{"compound": "Mo1 O12 W3", "space_group": "No. 25", "system": "biaxial ε_∥ = +0.75%, (100) plane", "method": "DFT-PBEsol", "longest O–X distance (X = first-shell neighbor) [Å]": 1.903, "strain perpendicular to the (100) plane [%]": -0.623}
{"compound": "AgI", "space_group": "F-43m", "system": "started as zinc blende", "measured": "static permittivity = 10 (sphalerite)", "method": "PBE+D3(BJ)", "total (electronic + ionic) dielectric constant": 6.9}
{"compound": "S1 Se1 Zn2", "space_group": "No. 115", "system": "at p = 3 GPa", "method": "DFT-PBE", "enthalpy difference with respect to the P3m1 structure [meV atom⁻¹]": -4.42}
{"compound": "WReS2Se2", "space_group": "P-6m2", "system": "at 6 GPa", "method": "optB88-vdW", "net spin moment [Bohr magnetons per atom]": 0.08}
{"compound": "Mo1 Se1 Te1", "space_group": "No. 160", "method": "PBE+D3(BJ)", "elastic modulus C13 [GPa]": 19.80, "elastic modulus C33 [GPa]": 60.99, "elastic modulus C44 [GPa]": 27.00, "Hill-averaged Poisson ratio": 0.202}
{"compound": "WGeSi", "space_group": "I4mm", "system": "-3% biaxial strain in the (001) plane", "method": "DFT-PBEsol", "lattice parameter a [Å]": 3.155, "lattice constant c [Å]": 8.123, "ρ_calc [g/cm3]": 11.69, "mean NN distance [Å]": 2.592, "d_min(W–first shell) [Å]": 2.574, "longest W–X distance (X = first-shell neighbor) [Å]": 2.777}
{"compound": "L10 PtFe", "measured": "net moment = 1.7 μB/atom", "method": "DFT-PBEsol", "net spin moment [Bohr magnetons per atom]": 1.60}
{"compound": "Mo4 Se7 Te1", "space_group": "No. 6", "system": "biaxial ε_∥ = +4.5%, (001) plane", "method": "PBE+D3(BJ)", "lattice parameter a [Å]": 5.970, "length of lattice vector b [Å]": 3.450, "lattice constant c [Å]": 12.64, "ρ_calc [g/cm3]": 6.789, "mean NN distance [Å]": 2.572, "d_min(Se–first shell) [Å]": 2.550}
{"compound": "B2 N3 Sc1", "space_group": "No. 42", "method": "rev-vdW-DF2", "ρ_calc [g/cm3]": 3.050, "mean NN distance [Å]": 1.550, "lattice parameter a [Å]": 5.724, "length of lattice vector b [Å]": 8.507, "lattice constant c [Å]": 4.857, "average of the 3 shortest interatomic distances from the Sc site [Å]": 2.058}
{"compound": "Cs2 Mn1 Te2", "space_group": "No. 72", "method": "WC", "net spin moment [Bohr magnetons per atom]": 1.00}
{"compound": "Au3 Co2 In3", "space_group": "No. 156", "system": "[0001] axis strained uniaxially by +1.5%", "method": "r²SCAN+rVV10", "electronic density of states near the Fermi level (within about 0.2 eV) [states/eV per atom]": 0.502, "spin polarization near E_F [%]": -22.31, "highest spin moment of any atom [μ_B]": 2.045}
{"compound": "Cs3MgCl5", "space_group": "I4/mcm", "method": "SevenNet-l3i5+D3(BJ) (machine-learned potential)", "lowest ω_opt(Γ) (< 0 if imaginary) [cm⁻¹]": 28.12}
{"compound": "Al8 Cu1 Ir2 Ru1", "space_group": "No. 65", "method": "DFT-PBEsol", "ρ_calc [g/cm3]": 6.359, "mean NN distance [Å]": 2.522, "lattice parameter a [Å]": 5.562, "length of lattice vector b [Å]": 8.480, "lattice constant c [Å]": 8.470, "average of the 10 shortest interatomic distances from the Ru site [Å]": 2.573}
{"compound": "SnSi3C4", "space_group": "P-43m", "system": "+0.5% biaxial strain in the (111) plane", "method": "mBJ+SOC", "m_e* [m0]": 0.46}
{"compound": "AlB3N4", "space_group": "Imm2", "method": "r²SCAN+D3(BJ)-ATM", "m_e* [m0]": 0.74}
{"compound": "Ni1 Pt1 Si2", "space_group": "No. 26", "method": "WC", "density of states at the Fermi level [states/eV per atom]": 0.247}
{"compound": "Cu1 Rh3 Ta1 W1", "space_group": "No. 160", "method": "DFT-PBEsol", "remark": "doubtful: it includes the strain energy of another functional's geometry", "ΔE_f [eV per atom]": 0.01}
{"compound": "Ga4 Ti5", "space_group": "No. 193", "system": "[0001] axis strained uniaxially by +1%", "measured": "unstrained Ga4 Ti5 (P63/mcm): volume = 16.21 Å³/atom (diffraction)", "method": "DFT-r2SCAN", "average volume per atom [Å³/atom]": 16.0}
{"compound": "Zn5SeTe4", "space_group": "Imm2", "system": "+2.25% biaxial strain in the (001) plane", "method": "Stillinger-Weber (force field)", "average volume per atom [Å³/atom]": 27.7}
{"compound": "Au2 Cd1 Co1 Zn4", "space_group": "No. 166", "method": "DFT-PBEsol", "average volume per atom [Å³/atom]": 14.8}
{"compound": "wurtzite GaP", "measured": "GaP (P63mc): band gap = 2.19 eV (nanostructure, film, 10 K, photoluminescence excitation)", "method": "DFT-HSE06", "calculated minimum direct band gap [eV]": 2.216}
{"compound": "Cd1 Pb1 S2", "space_group": "No. 123", "method": "DFT-PBE", "average volume per atom [Å³/atom]": 23.9}
{"compound": "Ga2 S1 Se1", "space_group": "No. 187", "system": "[1-100] axis strained uniaxially by -1%", "method": "PBE+D3(BJ)", "lattice parameter a [Å]": 3.667, "lattice constant c [Å]": 15.74, "ρ_calc [g/cm3]": 4.510, "mean NN distance [Å]": 2.410, "d_min(S–first shell) [Å]": 2.371, "longest S–X distance (X = first-shell neighbor) [Å]": 2.378}
{"compound": "S4 Sn1 V1", "space_group": "No. 65", "system": "at p = 1.5 GPa", "method": "DFT-PBEsol", "average volume per atom [Å³/atom]": 19.9}